At the hybrid DFT (HSE06) level, As₂Ba₂ClLa (space group Pmmn, no. 59) shows a maximum phonon frequency ω_max at Γ (HSE06, no NAC) of 185 cm-1, an IR intensity of the strongest mode (HSE06) of 491 km/mol per formula unit, a summed intensity of all IR-active modes per unit volume with the HSE06 hybrid functional of 9.17 km/mol per Å³, a HSE06 IR intensity ratio I_max/ΣI of 26 % and a wavenumber of the most intense infrared band calculated with HSE06 of 122 cm-1.
At the hybrid DFT (HSE06) level, CaO₂ (space group I4/mmm, no. 139) shows a maximum phonon frequency ω_max at Γ (HSE06, no NAC) of 963 cm-1.
According to hybrid DFT (HSE06), CuO₃Ta (space group R3̄c, no. 167) has a maximum phonon frequency ω_max at Γ (HSE06, no NAC) of 893 cm-1, an IR intensity of the strongest mode (HSE06) of 1868 km/mol per formula unit, a summed intensity of all IR-active modes per unit volume with the HSE06 hybrid functional of 149.23 km/mol per Å³, a HSE06 IR intensity ratio I_max/ΣI of 23 % and a wavenumber of the most intense infrared band calculated with HSE06 of 303 cm-1.
At the hybrid DFT (HSE06) level, BaMg₂P₄SrZn₂ (space group P2₁/m, no. 11) shows a maximum phonon frequency ω_max at Γ (HSE06, no NAC) of 383 cm-1, an IR intensity of the strongest mode (HSE06) of 883 km/mol per formula unit, a summed intensity of all IR-active modes per unit volume with the HSE06 hybrid functional of 23.87 km/mol per Å³ and a HSE06 IR intensity ratio I_max/ΣI of 17 %.
At the hybrid DFT (HSE06) level, InNi₂SbTi₂ (space group I4̄2d, no. 122) shows a maximum phonon frequency ω_max at Γ (HSE06, no NAC) of 274 cm-1.
At the hybrid DFT (HSE06) level, Ag₂GeMgS₄ (space group I4̄2m, no. 121) shows a maximum phonon frequency ω_max at Γ (HSE06, no NAC) of 381 cm-1, an IR intensity of the strongest mode (HSE06) of 722 km/mol per formula unit, a summed intensity of all IR-active modes per unit volume with the HSE06 hybrid functional of 12.32 km/mol per Å³, a HSE06 IR intensity ratio I_max/ΣI of 32 % and a wavenumber of the most intense infrared band calculated with HSE06 of 371 cm-1.
At the hybrid DFT (HSE06) level, Bi₆MoO₁₂ (space group R3̄, no. 148) shows a maximum phonon frequency ω_max at Γ (HSE06, no NAC) of 808 cm-1, a HSE06 differential Raman cross section per unit volume of the most intense peak above 50 cm⁻¹ of 1279.0 10⁻⁹ per cm and steradian, a HSE06 Raman efficiency summed over all non-longitudinal modes above 50 cm⁻¹ of 5726.8 10⁻⁹ per cm and steradian, a fraction of the total integrated Raman intensity in the strongest peak (HSE06) of 22 % and a position of the strongest Raman peak (HSE06) of 148 cm-1.
In experiments on YInO3 (P63cm), the highest zone-centre phonon is 611 cm⁻¹ (powder, 295 K, Raman). At the HSE06+D3 level, YInO3 (space group R-3) shows a maximum phonon frequency ω_max at Γ (HSE06, no NAC) of 625 cm-1, a HSE06 IR intensity ratio I_max/ΣI of 41 %, an IR intensity of the strongest mode (HSE06) of 1611 km/mol per formula unit, a summed intensity of all IR-active modes per unit volume with the HSE06 hybrid functional of 59.94 km/mol per Å³ and a wavenumber of the most intense infrared band calculated with HSE06 of 405 cm-1.
At the hybrid DFT (HSE06) level, Cu₃Hf₂NaO₆ (space group P6₃/mcm, no. 193) shows a maximum phonon frequency ω_max at Γ (HSE06, no NAC) of 782 cm-1, an IR intensity of the strongest mode (HSE06) of 2834 km/mol per formula unit, a summed intensity of all IR-active modes per unit volume with the HSE06 hybrid functional of 42.60 km/mol per Å³, a HSE06 IR intensity ratio I_max/ΣI of 40 % and a wavenumber of the most intense infrared band calculated with HSE06 of 327 cm-1.
At the hybrid DFT (HSE06) level, Rb3BSe3 (space group P63/m) shows a maximum phonon frequency ω_max at Γ (HSE06, no NAC) of 698 cm-1, an IR intensity of the strongest mode (HSE06) of 1037 km/mol per formula unit, a summed intensity of all IR-active modes per unit volume with the HSE06 hybrid functional of 5.06 km/mol per Å³, a HSE06 IR intensity ratio I_max/ΣI of 77 % and a wavenumber of the most intense infrared band calculated with HSE06 of 698 cm-1.
According to HSE06+D3, H₂Zn (space group Cmce, no. 64) (remark: relaxed again to an a axis 28% shorter than its try's) has a maximum phonon frequency ω_max at Γ (HSE06, no NAC) of 1205 cm-1, a HSE06 IR intensity ratio I_max/ΣI of 47 %, an IR intensity of the strongest mode (HSE06) of 2948 km/mol per formula unit and a summed intensity of all IR-active modes per unit volume with the HSE06 hybrid functional of 230.66 km/mol per Å³.
At the hybrid DFT (HSE06) level, AgH₂InP₂Sr₂ (space group Pccm, no. 49) shows a maximum phonon frequency ω_max at Γ (HSE06, no NAC) of 951 cm-1, an IR intensity of the strongest mode (HSE06) of 5085 km/mol per formula unit, a summed intensity of all IR-active modes per unit volume with the HSE06 hybrid functional of 78.16 km/mol per Å³, a HSE06 IR intensity ratio I_max/ΣI of 41 % and a wavenumber of the most intense infrared band calculated with HSE06 of 846 cm-1.
At the hybrid DFT (HSE06) level, Co₂RhS₄ (space group Imma, no. 74) shows a maximum phonon frequency ω_max at Γ (HSE06, no NAC) of 410 cm-1, an IR intensity of the strongest mode (HSE06) of 160 km/mol per formula unit, a summed intensity of all IR-active modes per unit volume with the HSE06 hybrid functional of 5.08 km/mol per Å³, a HSE06 IR intensity ratio I_max/ΣI of 27 % and a wavenumber of the most intense infrared band calculated with HSE06 of 389 cm-1.
According to hybrid DFT (HSE06), Ba₂IrMgO₆ (space group Fm3̄m, no. 225) has a maximum phonon frequency ω_max at Γ (HSE06, no NAC) of 774 cm-1, an IR intensity of the strongest mode (HSE06) of 3517 km/mol per formula unit, a summed intensity of all IR-active modes per unit volume with the HSE06 hybrid functional of 74.06 km/mol per Å³ and a HSE06 IR intensity ratio I_max/ΣI of 36 %.
According to HSE06+D3, AlHS (space group R3m, no. 160) has a maximum phonon frequency ω_max at Γ (HSE06, no NAC) of 1999 cm-1, a HSE06 IR intensity ratio I_max/ΣI of 45 %, an IR intensity of the strongest mode (HSE06) of 818 km/mol per formula unit and a summed intensity of all IR-active modes per unit volume with the HSE06 hybrid functional of 33.86 km/mol per Å³.
According to hybrid DFT (HSE06), Sr2AgInAsPH2 (space group R3m) has a maximum phonon frequency ω_max at Γ (HSE06, no NAC) of 924 cm-1, an IR intensity of the strongest mode (HSE06) of 4281 km/mol per formula unit, a summed intensity of all IR-active modes per unit volume with the HSE06 hybrid functional of 67.91 km/mol per Å³ and a HSE06 IR intensity ratio I_max/ΣI of 36 %.
According to hybrid DFT (HSE06), AlNaO₄Pt (space group Imma, no. 74) has a maximum phonon frequency ω_max at Γ (HSE06, no NAC) of 681 cm-1, an IR intensity of the strongest mode (HSE06) of 948 km/mol per formula unit, a summed intensity of all IR-active modes per unit volume with the HSE06 hybrid functional of 50.79 km/mol per Å³, a HSE06 IR intensity ratio I_max/ΣI of 24 % and a wavenumber of the most intense infrared band calculated with HSE06 of 503 cm-1.
At the HSE06+D3 level, YScO3 (space group R-3) shows a maximum phonon frequency ω_max at Γ (HSE06, no NAC) of 644 cm-1, a HSE06 IR intensity ratio I_max/ΣI of 32 %, an IR intensity of the strongest mode (HSE06) of 1621 km/mol per formula unit and a summed intensity of all IR-active modes per unit volume with the HSE06 hybrid functional of 79.03 km/mol per Å³.
According to hybrid DFT (HSE06), Li2CuVO4 (space group Pmn21) has a maximum phonon frequency ω_max at Γ (HSE06, no NAC) of 832 cm-1, an IR intensity of the strongest mode (HSE06) of 1433 km/mol per formula unit, a summed intensity of all IR-active modes per unit volume with the HSE06 hybrid functional of 58.62 km/mol per Å³, a HSE06 IR intensity ratio I_max/ΣI of 28 % and a wavenumber of the most intense infrared band calculated with HSE06 of 772 cm-1.
According to hybrid DFT (HSE06), InPS (space group Pnma) (remark: relaxed again to a c axis 11% longer than its try's) has a maximum phonon frequency ω_max at Γ (HSE06, no NAC) of 437 cm-1, an IR intensity of the strongest mode (HSE06) of 213 km/mol per formula unit, a summed intensity of all IR-active modes per unit volume with the HSE06 hybrid functional of 10.27 km/mol per Å³, a HSE06 IR intensity ratio I_max/ΣI of 28 % and a wavenumber of the most intense infrared band calculated with HSE06 of 261 cm-1.
According to HSE06+D3, Cl₂ISb (space group P2₁/m, no. 11) has a maximum phonon frequency ω_max at Γ (HSE06, no NAC) of 328 cm-1, a HSE06 IR intensity ratio I_max/ΣI of 40 %, an IR intensity of the strongest mode (HSE06) of 261 km/mol per formula unit, a summed intensity of all IR-active modes per unit volume with the HSE06 hybrid functional of 5.20 km/mol per Å³ and a wavenumber of the most intense infrared band calculated with HSE06 of 276 cm-1.
According to hybrid DFT (HSE06), delafossite AgCrO2 (space group R-3m) has a maximum phonon frequency ω_max at Γ (HSE06, no NAC) of 655 cm-1, an IR intensity of the strongest mode (HSE06) of 1678 km/mol per formula unit, a summed intensity of all IR-active modes per unit volume with the HSE06 hybrid functional of 47.71 km/mol per Å³, a HSE06 IR intensity ratio I_max/ΣI of 74 % and a wavenumber of the most intense infrared band calculated with HSE06 of 484 cm-1.
In experiments on GaN (F-43m), the highest zone-centre phonon is 552 cm⁻¹. At the hybrid DFT (HSE06) level, rock-salt GaN (space group Fm-3m) shows a maximum phonon frequency ω_max at Γ (HSE06, no NAC) of 257 cm-1, an IR intensity of the strongest mode (HSE06) of 3180 km/mol per formula unit, a summed intensity of all IR-active modes per unit volume with the HSE06 hybrid functional of 170.61 km/mol per Å³, a HSE06 IR intensity ratio I_max/ΣI of 100 % and a wavenumber of the most intense infrared band calculated with HSE06 of 257 cm-1.